Simulation summary

Rb2SiAs2 [Ibam], at 600 K / r2SCAN+rVV10 / κ_L 0.75 W m⁻¹ K⁻¹ / lattice thermal conductivity without isotope scattering 0.76 W m⁻¹ K⁻¹ / lattice thermal conductivity of a polycrystal with 100 nm grains 0.66 W m⁻¹ K⁻¹ / phonon thermal diffusivity 0.58 mm²/s / volumetric heat capacity at constant volume 1.29 MJ/(m³ K) / heat-capacity-weighted anharmonic linewidth (% of frequency) 5.9
trigonal BaMnTeO6 [P312, #149], T/K = 300 / r2SCAN+U / lattice contribution to the thermal conductivity parallel to a 9.8 W m⁻¹ K⁻¹ / lattice thermal conductivity κ_l in the b direction 9.8 W m⁻¹ K⁻¹ / lattice thermal conductivity along [001] 4.7 W m⁻¹ K⁻¹
monoclinic LaBi3S6 [P21/m, #11], T/K = 600 / r2SCAN+rVV10 / lattice contribution to the thermal conductivity parallel to a 0.67 W m⁻¹ K⁻¹ / lattice thermal conductivity κ_l in the b direction 1.3 W m⁻¹ K⁻¹ / lattice thermal conductivity along [001] 0.56 W m⁻¹ K⁻¹
rhombohedral GaCr(BO3)2 [R-3, #148], T/K = 600 / r2SCAN+U / lattice contribution to the thermal conductivity parallel to a 11 W m⁻¹ K⁻¹ / lattice thermal conductivity κ_l in the b direction 11 W m⁻¹ K⁻¹ / lattice thermal conductivity along [001] 10 W m⁻¹ K⁻¹
Rb2CuVS4 [Fddd], at 600 K / r2SCAN+rVV10 / κ_L 0.65 W m⁻¹ K⁻¹ / lattice thermal conductivity without isotope scattering 0.65 W m⁻¹ K⁻¹ / lattice thermal conductivity of a polycrystal with 100 nm grains 0.61 W m⁻¹ K⁻¹ / phonon thermal diffusivity 0.42 mm²/s / volumetric heat capacity at constant volume 1.56 MJ/(m³ K) / heat-capacity-weighted anharmonic linewidth (% of frequency) 7.1
Ba2Mg2P3 [C2/m], at 600 K / r2SCAN+rVV10 / κ_L 1.5 W m⁻¹ K⁻¹ / lattice thermal conductivity without isotope scattering 1.5 W m⁻¹ K⁻¹ / lattice thermal conductivity of a polycrystal with 100 nm grains 1.2 W m⁻¹ K⁻¹ / phonon thermal diffusivity 0.99 mm²/s / volumetric heat capacity at constant volume 1.54 MJ/(m³ K) / heat-capacity-weighted anharmonic linewidth (% of frequency) 4.4
orthorhombic AgCoPdO4 [Imma, #74], T/K = 600 / r2SCAN+U / lattice contribution to the thermal conductivity parallel to a 4.8 W m⁻¹ K⁻¹ / lattice thermal conductivity κ_l in the b direction 5.6 W m⁻¹ K⁻¹ / lattice thermal conductivity along [001] 4.1 W m⁻¹ K⁻¹
tetragonal Ba2CuScO4 [P4/mmm, #123], T/K = 300 / r2SCAN / lattice contribution to the thermal conductivity parallel to a 4.4 W m⁻¹ K⁻¹ / lattice thermal conductivity κ_l in the b direction 4.4 W m⁻¹ K⁻¹ / lattice thermal conductivity along [001] 3.5 W m⁻¹ K⁻¹
Ba7Pd(BO3)6 [R-3], at 300 K / r2SCAN / κ_L 1.4 W m⁻¹ K⁻¹ / lattice thermal conductivity without isotope scattering 1.4 W m⁻¹ K⁻¹ / lattice thermal conductivity of a polycrystal with 100 nm grains 1.2 W m⁻¹ K⁻¹ / phonon thermal diffusivity 0.71 mm²/s / volumetric heat capacity at constant volume 1.96 MJ/(m³ K) / heat-capacity-weighted anharmonic linewidth (% of frequency) 2.8
tetragonal ordered Mg0.4Cd0.2Zn0.4S [I-4m2, #119], T/K = 300 / r2SCAN / lattice contribution to the thermal conductivity parallel to a 11 W m⁻¹ K⁻¹ / lattice thermal conductivity κ_l in the b direction 11 W m⁻¹ K⁻¹ / lattice thermal conductivity along [001] 6.6 W m⁻¹ K⁻¹
orthorhombic K2PdBrCl3 [Amm2, #38], T/K = 300 / r2SCAN+rVV10 / lattice contribution to the thermal conductivity parallel to a 0.69 W m⁻¹ K⁻¹ / lattice thermal conductivity κ_l in the b direction 0.85 W m⁻¹ K⁻¹ / lattice thermal conductivity along [001] 0.78 W m⁻¹ K⁻¹
monoclinic AgSnTeO6 [C2/c, #15], T/K = 300 / r2SCAN / κ_L 7.2 W m⁻¹ K⁻¹ / lattice thermal conductivity without isotope scattering 7.3 W m⁻¹ K⁻¹ / lattice thermal conductivity of a polycrystal with 100 nm grains 4.7 W m⁻¹ K⁻¹ / phonon thermal diffusivity 3.0 mm²/s / volumetric heat capacity at constant volume 2.40 MJ/(m³ K) / heat-capacity-weighted anharmonic linewidth (% of frequency) 1.0
Ag2NiPdO4 [P2/m], at 300 K / r2SCAN+U / lattice contribution to the thermal conductivity parallel to a 15 W m⁻¹ K⁻¹ / lattice thermal conductivity κ_l in the b direction 25 W m⁻¹ K⁻¹ / lattice thermal conductivity along [001] 27 W m⁻¹ K⁻¹
trigonal CaMg5P4 [P-3m1, #164], T/K = 300 / r2SCAN / κ_L 3.0 W m⁻¹ K⁻¹ / lattice thermal conductivity without isotope scattering 3.0 W m⁻¹ K⁻¹ / lattice thermal conductivity of a polycrystal with 100 nm grains 2.4 W m⁻¹ K⁻¹ / phonon thermal diffusivity 1.7 mm²/s / volumetric heat capacity at constant volume 1.80 MJ/(m³ K) / heat-capacity-weighted anharmonic linewidth (% of frequency) 3.0
Ho2SiO4Se [Pbcm], at 600 K / r2SCAN / lattice contribution to the thermal conductivity parallel to a 1.4 W m⁻¹ K⁻¹ / lattice thermal conductivity κ_l in the b direction 2.2 W m⁻¹ K⁻¹ / lattice thermal conductivity along [001] 1.3 W m⁻¹ K⁻¹
monoclinic ZnNiScO4 [C2/c, #15], T/K = 600 / r2SCAN+U / lattice contribution to the thermal conductivity parallel to a 7.6 W m⁻¹ K⁻¹ / lattice thermal conductivity κ_l in the b direction 7.6 W m⁻¹ K⁻¹ / lattice thermal conductivity along [001] 6.2 W m⁻¹ K⁻¹
monoclinic Cs2SiSe4 [C2/m, #12], T/K = 300 / r2SCAN+rVV10 / lattice contribution to the thermal conductivity parallel to a 0.52 W m⁻¹ K⁻¹ / lattice thermal conductivity κ_l in the b direction 0.61 W m⁻¹ K⁻¹ / lattice thermal conductivity along [001] 0.47 W m⁻¹ K⁻¹
β-Li5AlO4, T/K = 300 / r2SCAN / κ_L 9.1 W m⁻¹ K⁻¹ / lattice thermal conductivity without isotope scattering 9.2 W m⁻¹ K⁻¹ / lattice thermal conductivity of a polycrystal with 100 nm grains 6.6 W m⁻¹ K⁻¹ / phonon thermal diffusivity 2.9 mm²/s / volumetric heat capacity at constant volume 3.10 MJ/(m³ K) / heat-capacity-weighted anharmonic linewidth (% of frequency) 2.3
rhombohedral NaDySe2 [R-3m, #166], T/K = 300 / r2SCAN+rVV10 / lattice contribution to the thermal conductivity parallel to a 4.8 W m⁻¹ K⁻¹ / lattice thermal conductivity κ_l in the b direction 4.8 W m⁻¹ K⁻¹ / lattice thermal conductivity along [001] 1.7 W m⁻¹ K⁻¹
emplectite BiCuS2, T/K = 300 / r2SCAN+rVV10 / lattice contribution to the thermal conductivity parallel to a 2.7 W m⁻¹ K⁻¹ / lattice thermal conductivity κ_l in the b direction 4.3 W m⁻¹ K⁻¹ / lattice thermal conductivity along [001] 1.8 W m⁻¹ K⁻¹ [measured: thermal conductivity = 0.5 W/(m K) (300 K)]
rhombohedral BiMg2FeO6 [R3, #146], T/K = 300 / r2SCAN+U / lattice contribution to the thermal conductivity parallel to a 8.6 W m⁻¹ K⁻¹ / lattice thermal conductivity κ_l in the b direction 8.6 W m⁻¹ K⁻¹ / lattice thermal conductivity along [001] 9.3 W m⁻¹ K⁻¹
trigonal Gd2SnI2 [P-3m1, #164], T/K = 300 / r2SCAN+rVV10 / κ_L 3.6 W m⁻¹ K⁻¹ / lattice thermal conductivity without isotope scattering 3.6 W m⁻¹ K⁻¹ / lattice thermal conductivity of a polycrystal with 100 nm grains 2.5 W m⁻¹ K⁻¹ / phonon thermal diffusivity 3.2 mm²/s / volumetric heat capacity at constant volume 1.13 MJ/(m³ K) / heat-capacity-weighted anharmonic linewidth (% of frequency) 0.78
thortveitite (Sc2Si2O7) [C2/m], at 300 K / r2SCAN / lattice contribution to the thermal conductivity parallel to a 10 W m⁻¹ K⁻¹ / lattice thermal conductivity κ_l in the b direction 9.1 W m⁻¹ K⁻¹ / lattice thermal conductivity along [001] 10 W m⁻¹ K⁻¹ [measured: thermal conductivity = 9.3 W/(m K) (polycrystal, 295 K, steady-state thermoreflectance)]
monoclinic CaHfSi2O7 [C2, #5], T/K = 300 / r2SCAN / κ_L 3.0 W m⁻¹ K⁻¹ / lattice thermal conductivity without isotope scattering 3.0 W m⁻¹ K⁻¹ / lattice thermal conductivity of a polycrystal with 100 nm grains 2.4 W m⁻¹ K⁻¹ / phonon thermal diffusivity 1.3 mm²/s / volumetric heat capacity at constant volume 2.27 MJ/(m³ K) / heat-capacity-weighted anharmonic linewidth (% of frequency) 3.8
monoclinic LiYbP4O12 [C2/c, #15], T/K = 600 / r2SCAN / κ_L 1.4 W m⁻¹ K⁻¹ / lattice thermal conductivity without isotope scattering 1.5 W m⁻¹ K⁻¹ / lattice thermal conductivity of a polycrystal with 100 nm grains 1.3 W m⁻¹ K⁻¹ / phonon thermal diffusivity 0.50 mm²/s / volumetric heat capacity at constant volume 2.89 MJ/(m³ K) / heat-capacity-weighted anharmonic linewidth (% of frequency) 4.2
FeSi-type OsSi [P213], at 300 K / r2SCAN / κ_L 17 W m⁻¹ K⁻¹ / lattice thermal conductivity without isotope scattering 17 W m⁻¹ K⁻¹ / lattice thermal conductivity of a polycrystal with 100 nm grains 10 W m⁻¹ K⁻¹ / phonon thermal diffusivity 6.4 mm²/s / volumetric heat capacity at constant volume 2.66 MJ/(m³ K) / heat-capacity-weighted anharmonic linewidth (% of frequency) 0.50
monoclinic YPaS4 [C2/m, #12], T/K = 600 / r2SCAN+rVV10 / lattice contribution to the thermal conductivity parallel to a 1.8 W m⁻¹ K⁻¹ / lattice thermal conductivity κ_l in the b direction 5.9 W m⁻¹ K⁻¹ / lattice thermal conductivity along [001] 4.4 W m⁻¹ K⁻¹
hexagonal Ca3SbBO3 [P63/mmc, #194], T/K = 300 / r2SCAN / κ_L 2.7 W m⁻¹ K⁻¹ / lattice thermal conductivity without isotope scattering 2.8 W m⁻¹ K⁻¹ / lattice thermal conductivity of a polycrystal with 100 nm grains 2.0 W m⁻¹ K⁻¹ / phonon thermal diffusivity 1.6 mm²/s / volumetric heat capacity at constant volume 1.75 MJ/(m³ K) / heat-capacity-weighted anharmonic linewidth (% of frequency) 4.2
triclinic ZnInAlTe2Se2 [P1, #1], T/K = 300 / r2SCAN+rVV10 / κ_L 5.2 W m⁻¹ K⁻¹ / lattice thermal conductivity without isotope scattering 5.3 W m⁻¹ K⁻¹ / lattice thermal conductivity of a polycrystal with 100 nm grains 2.7 W m⁻¹ K⁻¹ / phonon thermal diffusivity 3.8 mm²/s / volumetric heat capacity at constant volume 1.37 MJ/(m³ K) / heat-capacity-weighted anharmonic linewidth (% of frequency) 0.95
Ca3C3Se [P-6m2], at 300 K / r2SCAN / lattice contribution to the thermal conductivity parallel to a 2.0 W m⁻¹ K⁻¹ / lattice thermal conductivity κ_l in the b direction 2.0 W m⁻¹ K⁻¹ / lattice thermal conductivity along [001] 2.2 W m⁻¹ K⁻¹
monoclinic ordered BaAs0.5P0.5 [Cm, #8], T/K = 600 / r2SCAN+rVV10 / κ_L 1.4 W m⁻¹ K⁻¹ / lattice thermal conductivity without isotope scattering 1.4 W m⁻¹ K⁻¹ / lattice thermal conductivity of a polycrystal with 100 nm grains 1.1 W m⁻¹ K⁻¹ / phonon thermal diffusivity 1.1 mm²/s / volumetric heat capacity at constant volume 1.29 MJ/(m³ K) / heat-capacity-weighted anharmonic linewidth (% of frequency) 4.9
Nd2O2S [P-3m1], at 300 K / r2SCAN / κ_L 14 W m⁻¹ K⁻¹ / lattice thermal conductivity without isotope scattering 14 W m⁻¹ K⁻¹ / lattice thermal conductivity of a polycrystal with 100 nm grains 7.6 W m⁻¹ K⁻¹ / phonon thermal diffusivity 7.3 mm²/s / volumetric heat capacity at constant volume 1.92 MJ/(m³ K) / heat-capacity-weighted anharmonic linewidth (% of frequency) 1.2